Simulation summary

A sheet of Ge2SSe (+2% biaxial strain in its plane) was studied in DFT (PBE), where its harmonic mean of the directional hole effective masses equals 0.254 m0.

cubic ordered InAs<sub>0.75</sub>P<sub>0.25</sub> [P-43m] was studied in PW91, where its calculated E<sub>gap</sub> equals 0.0 eV.

Within PET-OMat-S (machine-learned potential), tetragonal Al<sub>2</sub>YLaO<sub>6</sub> [I-42m] (-2% biaxial strain in the (001) plane) is found to have a mean atomic volume of 10 Å^3/atom.

Within mBJ, orthorhombic CuAuK<sub>2</sub>O<sub>4</sub> [Amm2] (remark: doubtful) is found to have a harmonic mean of the directional hole effective masses of 3.024 m0.

Within Tersoff (force field), orthorhombic ordered Si<sub>0.5</sub>Ge<sub>0.5</sub> [Amm2] (+2.4% biaxial strain in the (100) plane, other dimensions held) is found to have an elastic strain energy of 15.51 meV atom⁻¹ and an average in-plane stress (tensile positive) of 4.607 GPa.

Within DFT (PBE), cubic perovskite TiMgO<sub>3</sub> (at 8 GPa) is found to have a calculated minimum direct band gap of 2.404 eV. Measurements on TiMgO3 (geikielite, R-3) at ambient pressure find a band gap of 3.7 eV.

ZrSiO4 [F-43m] (at 1.5 GPa) was studied in GW (G0W0 from LDA), where its calculated E<sub>gap</sub> equals 7.3 eV. Experiment gives ZrSiO4 (phase not stated) at ambient pressure a band gap of 6.5 eV.

tetragonal ordered Ba<sub>0.5</sub>Ca<sub>0.5</sub>FCl [P4mm] (-1.6% uniaxial strain along [001]) was studied in DFT (LDA), where its elastic strain energy equals 0.887 meV atom⁻¹ and its uniaxial stress (tension positive) equals -0.858 GPa.

Within DFT (PBE), rhombohedral TaLi<sub>8</sub>O<sub>6</sub> [R-3] is found to have a volumetric mass density of 4.156 g/cm3, a mean nearest-neighbour distance of 1.936 Å, a unit-cell edge length a of 5.450 Å, a lattice parameter c of 15.49 Å and an average of the 6 shortest interatomic distances from the Ta site of 2.092 Å.

Within DFT (LDA), tetragonal Ni<sub>3</sub>Pt<sub>2</sub>Co<sub>3</sub> [P-4m2] (-1.6% biaxial strain in the (001) plane) is found to have a unit-cell edge length a of 3.513 Å, a lattice parameter c of 7.255 Å, a volumetric mass density of 13.78 g/cm3, a mean nearest-neighbour distance of 2.484 Å, a distance from cobalt to the closest atom in its first coordination shell of 2.484 Å and a longest Co–neighbour distance in the first coordination sphere of 2.532 Å.

Within DFT (LDA), cubic AsTe [Fm-3m] (+0.5% biaxial strain in the (111) plane) is found to have an elastic strain energy of 0.182 meV atom⁻¹ and an average in-plane stress (tensile positive) of 0.305 GPa.

Within r2SCAN+SOC, trigonal TaZrHfN<sub>3</sub> [P3m1] is found to have a mean atomic volume of 11 Å^3/atom.

Within PET-OMat-S (machine-learned potential), a sheet of MoSe2 is found to have a frequency of the lowest Γ-point optical mode (negative values denote imaginary frequencies) of 161.8 cm^-1.

Within DFT (PBEsol), hexagonal NiTe (-1.5% biaxial strain in the (0001) plane, other dimensions held) (remark: doubtful) is found to have a mean magnitude of the group velocity on the Fermi surface of 5.036 10⁵ m/s.

tetragonal GeSi<sub>2</sub>N<sub>4</sub> [I-42d] was studied in GFN1-xTB (tight binding), where its calculated E<sub>gap</sub> equals 3.5 eV.

Within DFT (PBEsol), trigonal Sn<sub>6</sub>AgInAu<sub>4</sub> [P3m1] is found to have a calculated E<sub>gap</sub> of 0.0 eV.

triclinic ordered SnGeTe<sub>2.25</sub>S<sub>0.75</sub> [P1] (-4.5% uniaxial strain along [100]) was studied in HSE06@PBE (remark: doubtful: the k-points may have missed a band edge, or a crossing of bands), where its calculated E<sub>gap</sub> equals 0.6 eV.

AuGaI4 [C2/m] (at 3 GPa) was studied in PBE+D3(BJ), where its mean atomic volume equals 30 Å^3/atom.

tetragonal ordered Hf<sub>0.5</sub>Zr<sub>0.5</sub>Se<sub>2</sub> [I-4m2] was studied in DFT (PBE), where its volumetric mass density equals 5.982 g/cm3, its mean nearest-neighbour distance equals 2.661 Å, its unit-cell edge length a equals 5.331 Å, its lattice parameter c equals 11.44 Å and its average of the 3 shortest interatomic distances from the Se site equals 2.670 Å.

orthorhombic ordered Zr<sub>0.5</sub>Hf<sub>0.5</sub>Si<sub>0.5</sub>Ge<sub>0.5</sub> [Pmmm] (on the lattice of ZrTiSiGe) was studied in TPSS, where its near-Fermi-level density of states (DOS, window half-width ≈ 0.2 eV) equals 0.392 states/eV per atom and its mean magnitude of the group velocity on the Fermi surface equals 5.174 10⁵ m/s.

Within SevenNet-0 (machine-learned potential), hexagonal ordered Ta<sub>0.5</sub>Nb<sub>0.5</sub>Co<sub>2</sub> [P-6m2] (+2.4% biaxial strain in the (0001) plane) is found to have an elastic strain energy of 12.74 meV atom⁻¹ and an average in-plane stress (tensile positive) of 6.434 GPa.

Within PBE+U, Ag2Co2O3 [P21/c] is found to have a maximum local spin moment of 2.620 Bohr magnetons.

Within DFT (PBEsol), ZrVC2 [R-3m] is found to have a mean atomic volume of 11 Å^3/atom.

Within DFT (PBE), Mn2AuZn [P4/mmm] (-2.25% uniaxial strain along [001]) is found to have a mean atomic volume of 15 Å^3/atom.

Within DFT (r2SCAN), hexagonal WO<sub>3</sub> [P6/mmm] is found to have a calculated minimum direct band gap of 1.732 eV. In experiments on WO3 (P21/c), the smallest direct gap is 3.5 eV (direct optical gap, photoelectrochemical).

monoclinic AlNb<sub>2</sub>N<sub>3</sub> [C2/m] was studied in DFT (PBEsol), where its mean atomic volume equals 10 Å^3/atom.

monoclinic ordered GeS<sub>0.5</sub>Te<sub>0.5</sub> [Pm] was studied in DFT (r2SCAN), where its harmonic mean of the directional hole effective masses equals 0.538 m0.

Within DFT (PBE), hexagonal Li<sub>2</sub>NF [P-6m2] (at 15 GPa) is found to have a near-Fermi-level density of states (DOS, window half-width ≈ 0.2 eV) of 0.094 states/eV per atom.

pyrite-type RuSe<sub>2</sub> was studied in DFT (PBEsol), where its unit-cell edge length a equals 5.914 Å, its volumetric mass density equals 8.317 g/cm3 and its mean nearest-neighbour distance equals 2.459 Å. Experimentally, it has a = 5.92 Å (C2 (pyrite type)) and a density of 8.25 g/cm³ (pyrite).

Within DFT (r2SCAN), hexagonal NbGaC<sub>2</sub> [P6<sub>3</sub>mc] is found to have a calculated E<sub>gap</sub> of 0.4 eV.

ScInN2 [R-3m] was studied in DFT (PBE), where its mean atomic volume equals 12 Å^3/atom.

zinc-blende AlAs [F-43m] (+1% biaxial strain in the (001) plane) was studied in WC, where its mean atomic volume equals 23 Å^3/atom. In the lab, unstrained AlAs (F-43m) shows a volume of 22.67 Å³/atom (diffraction).